First-principles data

When 2H-BaMnO₃ (P6₃/mmc) is calculated with LAK (remark: doubtful: it includes the strain energy of another functional's geometry), the formation energy is -2.63 eV per atom.
We ran PET-MAD-S 1.6 (machine-learned potential) on Pb8SeS3Te4 (I4/mmm) and found that its formation energy is -0.54 eV per atom.
We ran SevenNet-0 (machine-learned potential) on Li6TaNb2O6 (P-31m) and found that its formation energy is -1.77 eV per atom.
When L10 NiFe (P4/mmm) is calculated with DFT (LDA), the formation energy is -0.05 eV per atom.
When NaYF₄ (R3̄m) is calculated with PET-MAD-S 1.6+D3(BJ) (machine-learned potential), the formation energy is -4.00 eV per atom. Measurements on NaYF4 (alloy, P-6) find a formation enthalpy of -2311 kJ/mol (298 K, oxide melt solution calorimetry).
We ran DFT (r2SCAN) on K₃AuSi₄ (Pmmn) and found that its formation energy is -0.21 eV per atom.
We ran DFT (LDA) on LiTa₂S₄ (P3̄m1) (remark: doubtful: it includes the strain energy of another functional's geometry) and found that its formation energy is -1.40 eV per atom.
When KNa2Cl3 (Immm) is calculated with DFT (PBEsol), the formation energy is -1.88 eV per atom.